Calculated properties

orthorhombic Cu4AgLi5 [Cmmm, no. 65] by PET-OMat-S (machine-learned potential) -> formation energy -0.1 eV atom⁻¹
LaCo2B2 [I4/mmm], -3% biaxial strain in the (001) plane by DFT-LDA -> mean atomic volume 12 A^3/atom
tetragonal In3Ge [I4/mmm, no. 139] by r2SCAN meta-GGA (remark: doubtful) -> DOS within ~0.2 eV of E_F 0.441 states/eV per atom
monoclinic CuCrTe4 [P2/m, no. 10], -1.5% (100) biaxial strain by HSE06 hybrid DFT -> magnetization M 0.5 Bohr magnetons per atom
zinc-blende BP, -2% strain applied along the [110] axis by GLLB-SC -> calculated minimum direct band gap 3.692 eV [observed: BP (F-43m): smallest direct gap = 4.25 eV (film, photo- and electroreflectance)]
orthorhombic Al4PtCuIr2 [C222, no. 21] by r2SCAN meta-GGA -> mean atomic volume 14 A^3/atom
hexagonal Nb2Ta3CN4 [P-6m2, no. 187] by vdW-DF2 (remark: doubtful: it includes the strain energy of another functional's geometry) -> formation energy -1.1 eV atom⁻¹
trigonal Zn2MgO3 [P3m1, no. 156] by HSE06@PBE -> calculated energy band gap 3.1 eV [observed: Zn2MgO3 (alloy, P63mc): band gap = 3.99 eV (film, optical transmission)]
orthorhombic AlIn2As3 [Imm2, no. 44] by r2SCAN meta-GGA -> D_calc 5.042 g/cm³, mean distance to the closest neighbouring atom 2.518 Å, cell parameter a 4.212 Å, b 12.63 Å, lattice constant c 5.960 Å, average distance from the As site to its 4 nearest neighbors 2.582 Å
antiperovskite Mn4N [Pm-3m], at 6 GPa by r2SCAN meta-GGA -> softest optical mode frequency at q = 0 (negative if unstable) 169.1 1/cm
tetragonal Au3Zr2Mg [P4/mmm, no. 123], at the lattice parameters of MgTi2Au3 by r2SCAN meta-GGA -> softest optical mode frequency at q = 0 (negative if unstable) 73.11 1/cm
tetragonal CoNbTiSi2 [I-4m2, no. 119], under an applied pressure of 5 GPa by TM -> DOS within ~0.2 eV of E_F 0.720 states/eV per atom, spin polarization near the Fermi level 5.99 %, highest spin magnetic moment among all atomic sites 1.211 μ_B